Simulation summary

PET-OMat-S (machine-learned potential) predicts that AuCrS2 (space group R-3m, #166) ((10-10)-plane biaxial strain: +2%) has an atomic volume of 19.7 A^3/atom. In experiments on unstrained AuCrS2 (R3m), the volume is 18.78 Å³/atom (diffraction).
HISS gives YZrC2 (space group P4/mmm, #123) (cell parameters taken from YZrN2) a N(E) within ~0.2 eV of E_F of 0.361 states/eV per atom and an avg. Fermi velocity v_F of 7.365 10⁵ m/s.
r²SCAN predicts that NaLi3Cl4 (space group Imm2, #44) has a mean interatomic distance between sodium and its 5 nearest neighbouring atoms of 2.645 Å.
SevenNet-0 (machine-learned potential) predicts that MgLaSn (space group I4/mmm, #139) has a G_Hill of 16.47 GPa, a Young's modulus E in the Hill approximation of 44.33 GPa, a stiffness matrix element C11 of 72.98 GPa, a stiffness matrix element C12 of 44.52 GPa, a stiffness matrix element C13 of 32.30 GPa and a stiffness matrix element C33 of 69.50 GPa.
r²SCAN gives MgPtAs (space group F-43m) a N(E) within ~0.2 eV of E_F of 0.412 states/eV per atom, an avg. Fermi velocity v_F of 7.394 10⁵ m/s, an intraband plasma frequency ω_p (isotropic average) of 5.957 eV and a ρ_0λ averaged over transport directions of 11.24 10⁻¹⁶ Ω m².
r2SCAN-L predicts that K2CdSiSe4 (space group I-4, #82) has a CBM effective mass of 0.31 m0.
r²SCAN gives Mo3Al2Cu3 (space group P-4m2, #115) an atomic volume of 13.9 A^3/atom.
r²SCAN predicts that PbSnSSe (space group P2/m, #10) ((010)-plane biaxial strain: +1.6%) has a lattice parameter a of 7.466 Å, a cell parameter along the b axis of 4.192 Å, a lattice parameter c of 7.468 Å, a density ρ of 6.585 g cm⁻³, a mean nearest-neighbor separation of 2.990 Å and a distance from sulfur to the closest atom in its first coordination shell of 2.974 Å.
PET-OMat-S (machine-learned potential) gives InAu2Sb (space group R-3m, #166) ([1-100] axis strained by +2.4%, remaining dimensions unchanged) (remark: doubtful: it relaxed to a cell whose proportions differ from the given one's by over 8%) a lowest ω_opt(Γ) (< 0 if imaginary) of 63.09 cm⁻¹.
r²SCAN predicts that B4As3P (space group P-43m, #215) has a B_0 of 149 GPa.
r²SCAN predicts that In2GaAl2N5 (space group R3m, #160) (under uniaxial strain of -1% in the [1-100] direction) has an E(ε) − E(0) of 0.899 meV atom⁻¹ and a σ (uniaxial, tension positive) of -2.268 GPa.
AM05 gives Mg6La4CuAg (space group Fmm2, #42) a N(E) within ~0.4 eV of E_F of 0.814 states/eV per atom.